{"formula": "2H-Ge", "case": "+1% uniaxial strain parallel to [11̄00]", "xc": "LDA", "remark": "without LO-TO splitting", "highest zone-center phonon [cm-1]": 293, "experiment": "unstrained Ge (4-layer polytype, P63/mmc): highest zone-centre phonon = 299 cm⁻¹ (powder, Raman)"}
{"formula": "La₃AuS₆", "sg": "P1̄", "case": "(001) plane strained biaxially by -3.6%, remaining dimensions unchanged", "xc": "r²SCAN", "remark": "without LO-TO splitting", "highest zone-center phonon [cm-1]": 377}
{"formula": "Ca₂Zn₂SiAl", "sg": "P6̄m2", "xc": "PBEsol", "remark": "without LO-TO splitting", "highest zone-center phonon [cm-1]": 308}
{"formula": "RbLiHgF6", "sg": "P312", "case": "on the lattice of KLiHgF6", "xc": "HSE06", "remark": "without LO-TO splitting", "highest zone-center phonon [cm-1]": 476}
{"formula": "MgZr₂Sn", "sg": "P4/mmm", "xc": "PBEsol", "remark": "without LO-TO splitting", "highest zone-center phonon [cm-1]": 269}
{"formula": "BeMg₃O₄", "sg": "I4̄2m", "xc": "PBEsol", "remark": "without LO-TO splitting", "highest zone-center phonon [cm-1]": 639}
{"formula": "Ti3TaNb2W3Al3", "sg": "Imm2", "case": "+2% biaxial strain in the (001) plane", "xc": "PBEsol", "remark": "without LO-TO splitting", "highest zone-center phonon [cm-1]": 335}
{"formula": "ZrSn2S2Se4", "sg": "P3m1", "case": "-2.4% uniaxial strain along [0001]", "xc": "rVV10", "remark": "without LO-TO splitting", "highest zone-center phonon [cm-1]": 292}
{"formula": "HfTiTe6", "sg": "Pm", "xc": "r2SCAN+D3(BJ)", "remark": "without LO-TO splitting", "highest zone-center phonon [cm-1]": 256}
{"formula": "BaAuZn₂Si", "sg": "I4mm", "xc": "PBEsol", "remark": "without LO-TO splitting", "highest zone-center phonon [cm-1]": 263}
{"formula": "ZrTi₃Si₂Ge₂", "sg": "Pm", "xc": "PBEsol", "remark": "without LO-TO splitting", "highest zone-center phonon [cm-1]": 397}
{"formula": "PdMn₇", "sg": "Fm3̄m", "xc": "PBEsol", "remark": "without LO-TO splitting", "highest zone-center phonon [cm-1]": 340}
{"formula": "h-TiAl₂", "case": "biaxially strained by -3% in the (100) plane", "xc": "HSE06", "remark": "without LO-TO splitting", "highest zone-center phonon [cm-1]": 390}
{"formula": "Ba₃SrMg₂S₆", "sg": "Cm", "xc": "PET-OMat-S (machine-learned potential)", "remark": "without LO-TO splitting", "highest zone-center phonon [cm-1]": 302}
{"formula": "LaCd2SnGe", "sg": "I4mm", "xc": "PBEsol", "remark": "without LO-TO splitting", "highest zone-center phonon [cm-1]": 184}
{"formula": "chloromagnesite (MgCl₂)", "case": "+1.8% shear deformation between [11̄00] and [112̄0]", "xc": "r2SCAN+D3(BJ)", "remark": "without LO-TO splitting", "highest zone-center phonon [cm-1]": 351}
{"formula": "Au₃Mn₂", "sg": "I4/mmm", "xc": "PBEsol", "remark": "not the ground state; without LO-TO splitting", "highest zone-center phonon [cm-1]": 204}
{"formula": "Ga2Al2N3P", "sg": "Cmm2", "case": "+1.5% biaxial strain in the (001) plane, other dimensions held", "xc": "PBEsol", "remark": "without LO-TO splitting", "highest zone-center phonon [cm-1]": 574}
{"formula": "Ge₂Sn₃S₇Se₃", "sg": "P3m1", "xc": "r2SCAN+D3(BJ)", "remark": "without LO-TO splitting", "highest zone-center phonon [cm-1]": 371}
{"formula": "Cd3Zn3S2Te4", "sg": "Cm", "case": "+0.5% biaxial strain in the (001) plane", "xc": "HSE06", "remark": "without LO-TO splitting", "highest zone-center phonon [cm-1]": 273}
{"formula": "In₃Ga₃Sb₂P₄", "sg": "Cm", "case": "biaxially strained by +1.6% in the (001) plane", "xc": "r²SCAN", "remark": "without LO-TO splitting", "highest zone-center phonon [cm-1]": 337}
{"formula": "CaLa₂GeN", "sg": "P4/mmm", "case": "in the unit cell of CaLa₂SnN", "xc": "HSE06", "remark": "without LO-TO splitting", "highest zone-center phonon [cm-1]": 303}
{"formula": "SnSi4Ge5", "sg": "R3m", "xc": "PBEsol", "remark": "without LO-TO splitting", "highest zone-center phonon [cm-1]": 394}
{"formula": "CsCdBi", "sg": "P4/nmm", "case": "+1.8% shear deformation between [100] and [001]", "xc": "r²SCAN", "remark": "without LO-TO splitting", "highest zone-center phonon [cm-1]": 121}